crystal; symmetry; system; functional; remark; result; expt.
BaNaAl8; Cmmm, orthorhombic; -; AM05; doubtful; density of states within about 0.2 eV of the Fermi level 0.263 states/eV per atom; -
L10 AuCu; P4/mmm; +1% biaxial strain in the (001) plane; PBEsol; -; volume 14.5 Å³ per atom; unstrained AuCu (P4/mmm): volume = 14.39 Å³/atom (diffraction)
ordered PtGe0.25Si0.75; Pm, monoclinic; -; PBE; -; formation energy -0.61 eV per atom; -
In3Li5O4; C2/m, monoclinic; -; SevenNet-0 (machine-learned potential); -; volume 14.6 Å³ per atom; -
cubic perovskite SrTaO3; Pm-3m, cubic; -; BLYP; -; density of states within about 0.2 eV of the Fermi level 0.249 states/eV per atom; -
ordered Hf0.5Ti0.5Te2; Cmmm, orthorhombic; -; TPSS; -; density of states within about 0.2 eV of the Fermi level 0.279 states/eV per atom; -
HfTiO4; Pmmn; at 2 GPa; SevenNet-0 (machine-learned potential); -; volume 10.5 Å³ per atom; -
InTe; C2/m, monoclinic; -; PBE+D3(BJ); -; lowest optical phonon at the zone centre (negative if imaginary) 42.04 cm⁻¹; -
Cd3HgZn2Te6; P3m1, trigonal; -; PET-MAD-S 1.6 (machine-learned potential); -; volume 33.0 Å³ per atom; -
TeI2; P42/mnm, tetragonal; under 2 GPa pressure; PBE+D3(BJ); -; "lattice constant a 7.910 Å; lattice constant c 3.929 Å; density 5.153 g/cm³; mean distance to the nearest neighbour 2.987 Å; shortest distance from Te to its first shell of neighbours 2.987 Å; longest distance from Te to its first shell of neighbours 2.987 Å"; -
BaCaCd4Sb4; P2/m; +1.5% uniaxial strain along [010]; revPBE; doubtful; density of states within about 0.2 eV of the Fermi level 0.026 states/eV per atom; -
YMnBi2; I4/mmm, tetragonal; +3% equibiaxial strain in (100); MACE-MPA-0 (machine-learned potential); -; volume 26.6 Å³ per atom; -
CsRbLu2Se4; P-1; P-1 order; PBE; -; volume 30.9 Å³ per atom; -
HfNbAlC; P-3m1; +1.5% uniaxial strain along [0001]; PBEsol; -; theoretical band gap 0.00 eV; -
TaNbC; P3m1, trigonal; -; PBE; -; "lattice constant a 3.129 Å; lattice constant c 24.89 Å; density 11.25 g/cm³; mean distance to the nearest neighbour 2.196 Å"; -
W2MoGeSi5; Cm, monoclinic; under uniaxial strain of -1% in the [010] direction; PBE; -; theoretical band gap 0.00 eV; -